Calculated properties

## LiSr2UO4N in Cmme
r2SCAN+U results
atomic volume: 15.2 Å³/atom

## N6Si5 in P21/m, monoclinic
r²SCAN results
atomic volume: 13.4 Å³/atom

## Rb3KGa4O8 in P212121
r2SCAN+rVV10 results
atomic volume: 15.7 Å³/atom

## Cu5Sn in F-43m, cubic
r²SCAN results
atomic volume: 13.4 Å³/atom

## Tc5Si3 in P4/mmm
r²SCAN results
atomic volume: 13.2 Å³/atom

## Mg3P8Te3 in P21/m, monoclinic
r2SCAN+rVV10 results
atomic volume: 27.1 Å³/atom

## In2P4SnZn in I-42m, tetragonal
r2SCAN+rVV10 results
atomic volume: 23.9 Å³/atom

## AlSb in Pm-3n, cubic
r²SCAN results
atomic volume: 36.7 Å³/atom
expt.: AlSb (F-43m): volume 28.86 Å³/atom (diffraction)

## As2GaLiSiTe in Cc, monoclinic
r2SCAN+rVV10 results
atomic volume: 24.0 Å³/atom

## Ba2O5W in Pnma, orthorhombic
r²SCAN results
atomic volume: 15.3 Å³/atom

## Cl2Cr in Pnnm, orthorhombic
r²SCAN results
atomic volume: 23.2 Å³/atom
expt.: volume 23.00 Å³/atom (diffraction)

## AgBe4Cu5 in P4/m, tetragonal
r²SCAN results
atomic volume: 10.6 Å³/atom

## GaGeLi2NO3 in Pmn21, orthorhombic
HSE06 results
atomic volume: 10.7 Å³/atom

## FMoO5V in Pc, monoclinic
r2SCAN+U results
atomic volume: 12.8 Å³/atom

## Mg23N3Sb3 in P4mm, tetragonal
r²SCAN results
atomic volume: 19.2 Å³/atom

## SrCuSb in P63/mmc
r2SCAN+rVV10 results
atomic volume: 25.7 Å³/atom

## Ga4GeIn4SiTe8 in P-4, tetragonal
r2SCAN+rVV10 results
atomic volume: 31.4 Å³/atom

## LaSi16Sr7 in P6/mmm, hexagonal
r2SCAN+rVV10 results
atomic volume: 22.3 Å³/atom

## InO4W in P-3m1, trigonal
r²SCAN results
atomic volume: 18.3 Å³/atom

## C2MnO6Sr in P-1, triclinic
r2SCAN+U results
atomic volume: 12.0 Å³/atom

## SiS2 in I4122
HSE06 results
atomic volume: 26.1 Å³/atom
expt.: SiS2 (I-42d): volume 21.34 Å³/atom (diffraction)

## Mo3N4Ti in P-6m2, hexagonal
r²SCAN results
atomic volume: 9.9 Å³/atom

## Ti4Zn2O in C2/m
r²SCAN results
atomic volume: 14.2 Å³/atom

## BiCa4LaO12Ta2 in P21, monoclinic
r²SCAN results
atomic volume: 13.6 Å³/atom